r2SCAN meta-GGA run on 10H-zinc monosulfide, (11-20) in-plane biaxial strain of +0.75% (remark: without LO-TO splitting) finished: top zone-centre optical mode = 338 1/cm [experiment: unstrained ZnS (F-43m): highest zone-centre phonon = 277 cm⁻¹ (Raman scattering at room temperature)]
HISS run on Mo2CuNi (Pmm2) (remark: without LO-TO splitting) finished: top zone-centre optical mode = 275 1/cm
DFT (PBEsol) run on AlGaNP (R3m, rhombohedral), at a pressure of 2 GPa (remark: without LO-TO splitting) finished: top zone-centre optical mode = 677 1/cm
SevenNet-l3i5 (machine-learned potential) run on PtPdCr6N2 (Fm-3m, cubic), sheared by +2.25% between the [001] and [110] axes (remark: without LO-TO splitting) finished: top zone-centre optical mode = 555 1/cm
SevenNet-0 (machine-learned potential) run on Cd2AsI (I-42d, tetragonal), at a pressure of 2 GPa (remark: without LO-TO splitting) finished: top zone-centre optical mode = 228 1/cm
SevenNet-0 (machine-learned potential) run on hcp gold, +1% [11-20] uniaxial strain (remark: without LO-TO splitting) finished: top zone-centre optical mode = 111 1/cm
DFT (PBEsol) run on SnNbTi2 (Cmcm, orthorhombic) (remark: without LO-TO splitting) finished: top zone-centre optical mode = 286 1/cm
HSE06 hybrid DFT run on B1 scandium monophosphide (remark: without LO-TO splitting) finished: top zone-centre optical mode = 304 1/cm
GFN1-xTB (tight binding) run on InGa3P3Bi (R3m) (remark: without LO-TO splitting) finished: top zone-centre optical mode = 326 1/cm
PET-OMAD-S (machine-learned potential) run on tetragonal zircon bismuth vanadium tetraoxide (I41/amd, tetragonal), (001) in-plane biaxial strain of +1.5% (remark: without LO-TO splitting) finished: top zone-centre optical mode = 836 1/cm [experiment: unstrained BiVO4 (I41/amd): highest zone-centre phonon = 858 cm⁻¹ (Raman)]
DFT (PBEsol) run on ZnRu3 (P-6m2, hexagonal) (remark: without LO-TO splitting) finished: top zone-centre optical mode = 283 1/cm
r2SCAN meta-GGA run on In5N2PAs2 (R3m), +0.8% biaxial strain in the (0001) plane (remark: without LO-TO splitting) finished: top zone-centre optical mode = 526 1/cm
HISS run on InTeS (Cmcm, orthorhombic), at a pressure of 3 GPa (remark: without LO-TO splitting) finished: top zone-centre optical mode = 271 1/cm
r2SCAN meta-GGA run on Mn2Bi (P4/nmm) (remark: not the ground state; doubtful; without LO-TO splitting) finished: top zone-centre optical mode = 178 1/cm
PET-OMat-S (machine-learned potential) run on chalcopyrite Ga0.5Al0.5N, (001) in-plane biaxial strain of -0.75% (remark: without LO-TO splitting) finished: top zone-centre optical mode = 707 1/cm
HSE06 hybrid DFT run on Ag3CuNi (Cm, monoclinic) (remark: without LO-TO splitting) finished: top zone-centre optical mode = 187 1/cm
HSE06 hybrid DFT run on AlGaZnS2O2 (C2, monoclinic), (001) in-plane biaxial strain of -2% (remark: without LO-TO splitting) finished: top zone-centre optical mode = 731 1/cm
PET-OMat-S (machine-learned potential) run on ordered InAs0.75Sb0.25 (R3m, rhombohedral) (remark: without LO-TO splitting) finished: top zone-centre optical mode = 202 1/cm
DFT (PBEsol) run on Al2TiIn3Sb6 (Pmm2, orthorhombic) (remark: without LO-TO splitting) finished: top zone-centre optical mode = 297 1/cm
HSE06 hybrid DFT run on NiPtSb2 (P-3m1) (remark: without LO-TO splitting) finished: top zone-centre optical mode = 231 1/cm
r2SCAN meta-GGA run on Al3BN2P2 (P3m1, trigonal) (remark: without LO-TO splitting) finished: top zone-centre optical mode = 869 1/cm
HSE06 hybrid DFT run on AuLa3S6 (P-1, triclinic), (001) in-plane biaxial strain of -3.6% (remark: without LO-TO splitting) finished: top zone-centre optical mode = 371 1/cm
PET-OMAD-S (machine-learned potential) run on ordered Cd0.2Zn0.8S (R3m, rhombohedral), lattice parameters set to CdZn4Se5 values (remark: without LO-TO splitting) finished: top zone-centre optical mode = 289 1/cm
PBE0 run on Zn2BeCdO4 (I-42m, tetragonal) (remark: without LO-TO splitting) finished: top zone-centre optical mode = 664 1/cm
SevenNet-l3i5 (machine-learned potential) run on RuLu2LiO6 (P21/c, monoclinic) (remark: without LO-TO splitting) finished: top zone-centre optical mode = 657 1/cm
DFT (PBEsol) run on Pt4ZrMg3 (Im-3m, cubic) (remark: without LO-TO splitting) finished: top zone-centre optical mode = 298 1/cm
HSE06 hybrid DFT run on CdSr2Sb2 (Cmc21, orthorhombic) (remark: without LO-TO splitting) finished: top zone-centre optical mode = 152 1/cm
SevenNet-l3i5 (machine-learned potential) run on Pb4GeS4Se (R3m) (remark: without LO-TO splitting) finished: top zone-centre optical mode = 234 1/cm
B3LYP run on InSrO6I (P312, trigonal), lattice parameters set to RaInO6I values (remark: without LO-TO splitting) finished: top zone-centre optical mode = 644 1/cm
r2SCAN meta-GGA run on mercury monoxide (HgO) (R3m, rhombohedral) (remark: without LO-TO splitting) finished: top zone-centre optical mode = 290 1/cm
DFT (PBEsol) run on Hg2Cd2Mg2TeS5 (C2, monoclinic), -3% [010] uniaxial strain (remark: without LO-TO splitting) finished: top zone-centre optical mode = 336 1/cm
rev-vdW-DF2 run on Hf2Ti2O (P4/mmm), +2% uniaxial strain along [110] (remark: without LO-TO splitting) finished: top zone-centre optical mode = 480 1/cm